When Nb-site Ta (site 1 of 2) in trigonal Ti3Nb2W2N7 [P3m1, #156] (25% Ta) is calculated with r2SCAN+SOC, the density of states within about 0.4 eV of the Fermi level is 0.352 states/eV per atom. When the tetragonal aluminium nitride (1 1 0) surface [P42/mnm, #136] (13.1 Å film) is calculated with DFT (PBEsol), the calculated smallest direct gap is 2.495 eV. When AlN (F-43m) is measured, the smallest direct gap is 5.93 eV (film, spectroscopic ellipsometry). We ran DFT-LDA on neutral Zn on the Mg site (site 1 of 3) in tetragonal Mg5ZnO6 [P4/mmm, #123] (48-atom cell) and found that its calculated widest gap near the Fermi level is 2.701 eV and its calculated gap between filled and empty levels is 2.701 eV. We ran r2SCAN-L on neutral Ni on the Fe site in tetragonal Hf3Fe2Ni [P4/mmm, #123] (24-atom cell, from the pure elements) (remark: doubtful: it includes the strain energy of another functional's geometry) and found that its formation energy is -0.20 eV. We ran DFT (PBEsol) on the tetragonal Nb5S4 (1 0 1) surface [I4/m, #87] (9.3 Å film) and found that its calculated band gap is 0.00 eV. We ran r2SCAN+rVV10 on a neutral I interstitial in rhombohedral CaTlTeI [R3m, #160] (28-atom cell) and found that its largest shift of a host atom is 3.026 Å. We ran r2SCAN meta-GGA on the orthorhombic LiCaAs (0 0 1) surface [Pnma, #62] (3.9 Å film) and found that its ionization energy is 2.77 eV. We ran DFT (PBEsol) on Cu substituting for Ga in GaAl5 [P-6m2] (1 in 4) (remark: doubtful) and found that its density of states within about 0.4 eV of the Fermi level is 0.369 states/eV per atom. We ran HSE06 hybrid DFT on Ni-site Cu in tetragonal W2RuNi [P4/mmm, #123] (1 in 8) and found that its substitution energy is 0.66 eV. We ran r2SCAN meta-GGA on the monoclinic Mg3ZnO4 (0 1 0) surface [Cm, #8] (6.6 Å film) and found that its surface energy is 1.45 J/m2. We ran HSE06 hybrid DFT on a (100)-oriented film of NiHfAs2 (about 10 Å thick (on the ordered crystal's own axes), with P for the outermost As) and found that its calculated band gap is 0.00 eV. When the (010) surface of NbVSb4 [Cm] (5.4 Å film) is calculated with vdW-DF2 (remark: doubtful: it includes the strain energy of another functional's geometry), the surface energy is 0.82 J/m2. We ran DFT (PBEsol) on hexagonal TaPd3 [P63/mmc, #194] and found that its bulk modulus is 237 GPa. When cubic perovskite strontium metasilicate is calculated with HSE06 hybrid DFT, the calculated widest gap near the Fermi level is 4.694 eV and the calculated gap between filled and empty levels is 4.694 eV. We ran HSE06 hybrid DFT on orthorhombic AlIn3P4 [Cmce, #64] (remark: doubtful: it includes the strain energy of another functional's geometry) and found that its formation energy is -0.03 eV/atom. When orthorhombic HfAgAu3 [Amm2, #38] is calculated with PET-MAD-S 1.6 (machine-learned potential), the formation energy is -0.26 eV/atom. We ran HSE06 hybrid DFT on a neutral Te vacancy (4-fold site) in RhAgTe4 [P2/m] (24-atom cell, from the pure elements) (remark: doubtful: it includes the strain energy of another functional's geometry) and found that its formation energy is 1.78 eV. We ran HISS on the tetragonal Ni3ZnAl2 (1 1 0) surface [P4/mmm, #123] (6.1 Å film) and found that its calculated band gap is 0.00 eV. We ran MS-B86bl on the neutral O vacancy (site 2 of 2) in monoclinic LiCO2 [P21/c, #14] (32-atom cell, from the pure elements) (remark: doubtful: it includes the strain energy of another functional's geometry) and found that its formation energy is 4.80 eV. When a (110)-oriented film of InMnI3 (about 8 Å thick (on the ordered crystal's own axes), with Cl for the outermost I) is calculated with DFT-LDA, the electron affinity is 4.34 eV. We ran r2SCAN meta-GGA on the orthorhombic TiW2NbO8 (0 1 0) surface [Cmm2, #35] (3.4 Å film) and found that its surface energy is 1.30 J/m2. We ran HSEsol on the trigonal NaLiBe2P2 (11-20) surface [P-3m1, #164] (9.1 Å film) and found that its ionization energy is 5.03 eV. We ran DFT-LDA on orthorhombic CoTeBr [Pmmn, #59] (remark: doubtful: it includes the strain energy of another functional's geometry) and found that its formation energy is -0.44 eV/atom. We ran HSE06 hybrid DFT on P-site S (site 2 of 2) in orthorhombic La4P3F [Cmmm, #65] (1 in 12) (remark: doubtful: the cells may differ in a second way, such as a distortion that only some of them made, so their differences needn't come from the stated change) and found that its substitution energy is -1.28 eV. When the neutral Sb vacancy (site 4 of 4) in orthorhombic Ga7PAs2Sb4 [Imm2, #44] (28-atom cell, from the pure elements) is calculated with HSE06 hybrid DFT (remark: doubtful: it includes the strain energy of another functional's geometry), the formation energy is 2.98 eV. We ran r2SCAN meta-GGA on Zr-site Sc in orthorhombic Zr2AuB2 [Cmmm, #65] (1 in 12) and found that its substitution energy is 0.20 eV. When neutral interstitial H in hexagonal Ti2PBi [P63/mmc, #194] (32-atom cell) is calculated with r2SCAN meta-GGA, the density of states within about 0.4 eV of the Fermi level is 0.458 states/eV per atom. We ran DFT (PBEsol) on In3Ga3Se8 [R-3m] and found that its density of states within about 0.4 eV of the Fermi level is 0.268 states/eV per atom. When Ta-site Sc in cubic TaRhCo4 [F-43m, #216] (1 in 4) is calculated with DFT (PBEsol), the substitution energy is -0.10 eV. When the monoclinic BaScCuTe3 (1 1 0) surface [P21/m, #11] (7.6 Å film) is calculated with HISS+SOC (remark: doubtful: it includes the strain energy of another functional's geometry), the surface energy is 0.41 J/m2. We ran DFT-LDA on the orthorhombic HfZr3NbN5 (0 1 0) surface [Imm2, #44] (4.5 Å film) and found that its density of states within about 0.2 eV of the Fermi level is 0.503 states/eV per atom. We ran r2SCAN meta-GGA on the (100) surface of Hf2TiN3 [P21/m] (5.4 Å film) and found that its mean distance to the nearest neighbour is 2.010 Å, its distance between the film's outermost nuclei is 4.107 Å and its shortest distance between two atoms is 1.909 Å.